crystal, space group, theory, remark, result, experimental value
hexagonal Sc2HfCuP3, P-6m2, GGA-PBE, -, volume 17.0 Å^3/atom, -
RbCrF4, P4/mbm, r2SCAN+U, -, net magnetic moment μ 0.00 Bohr magnetons per atom, -
tetragonal MnAsO4, I4_1md, "the learned potential PET-OMATPES, at its own relaxed structure and not DFT's", -, volume V after geometry optimisation with a machine-learned force field 9.65 Å^3/atom; formation energy from a machine learning potential at its own optimized geometries -1.599 eV atom⁻¹; machine-learned force field energy above the hull of competing phases at MLFF-optimised geometries 62 meV/atom, "MnAsO4 (P21/c): volume = 11.89 Å³/atom (293 K, diffraction)"
trigonal SrZn2As2, P-3m1, r²SCAN, -, bulk modulus B 61 GPa, -
K3LuCl6, P-31c, GGA-PBE, -, calculated smallest valence-to-conduction band separation at the same k-point 5.38 eV, -
WBe2B2, I4/mmm, r²SCAN, -, formation energy per atom -0.15 eV atom⁻¹, -
tetragonal CsTl4Cl5, P4/m, GGA-PBE, -, volume 31.6 Å^3/atom, -
monoclinic Lu2Se3, C2/m, r2SCAN+rVV10, -, volume 25.2 Å^3/atom, -
hexagonal SbTeCl, P6_3mc, r2SCAN+rVV10, -, net magnetic moment μ 0.00 Bohr magnetons per atom, -
tetragonal Sc2Rh5AlB2, P4/mbm, r²SCAN, -, volume 13.1 Å^3/atom, -
cubic Ar2SrMoF6, Fm-3m, r2SCAN+U, the magnetic order is undecided, net magnetic moment μ 0.00 Bohr magnetons per atom, -
tetragonal Na2Cr3Si2O8, P4, r2SCAN+U, -, formation energy per atom -2.19 eV atom⁻¹, -
orthorhombic EuMgSc2O5, Cmcm, GGA-PBE, -, net magnetic moment μ 0.00 Bohr magnetons per atom, -
monoclinic ZnPt(CN)3, P2_1/m, r²SCAN, -, volume 17.1 Å^3/atom, -
monoclinic FePdF6, C2/c, r2SCAN+U, -, net magnetic moment μ 0.00 Bohr magnetons per atom, -
orthorhombic Ba2MnScO5, Pnma, HSE, -, spin-alignment-induced bandgap narrowing in HSE06 0.08 eV; HSE06 energy gap of the FM spin configuration 3.26 eV, -
tetragonal ordered Mg0.5Zn0.5Te, P-4m2, HSEsol, -, formation energy per atom -0.79 eV atom⁻¹, -
NaAu(CN)2, R-3m, r2SCANh, -, formation energy per atom -0.11 eV atom⁻¹, -
monoclinic CdFeMo2O8, P2, r2SCAN+U, -, maximum on-site magnetic moment 3.44 Bohr magnetons; magnetization 0.00 T; E(lowest non-FM order) − E(FM) -1.5 meV per magnetic atom, -
RaBiO2I, Cmcm, r2SCANh, -, calculated band gap 3.94 eV, -
tetragonal LiFeTiO4, P4_122, r2SCAN+U, -, calculated band gap 2.80 eV, -
tetragonal Mn11Cu2Ga7, P4/mmm, r²SCAN, the magnetic order is undecided, maximum on-site magnetic moment 3.81 Bohr magnetons; magnetization 0.15 T; modulus of the electron spin polarization P(EF) 15 %; E(lowest non-FM order) − E(FM) -52 meV per magnetic atom, -
tetragonal KRuIrSb2, P4/nmm, r²SCAN, -, rigidity modulus 21 GPa; E-modulus 54 GPa, -
monoclinic Na2RuTaO6, P2_1/c, r²SCAN, -, maximum on-site magnetic moment 1.35 Bohr magnetons; magnetization 0.00 T; E(lowest non-FM order) − E(FM) -174 meV per magnetic atom, -